cubic Ba₂S₆VZr (space group Fm-3m)
functional: r²SCAN
average volume per atom: 23 A^3/atom

monoclinic C₄H₄BrCsN₂O₃ (space group P2₁/c)
functional: r2SCAN+rVV10
average volume per atom: 14 A^3/atom
experiment: volume 14.39 Å³/atom (293 K, diffraction)

hexagonal Fe₃GeSc₂ (space group P6₃/mmc)
functional: r²SCAN
average volume per atom: 15 A^3/atom

monoclinic AgIrSr₄ (space group C2/c)
functional: r²SCAN
average volume per atom: 35 A^3/atom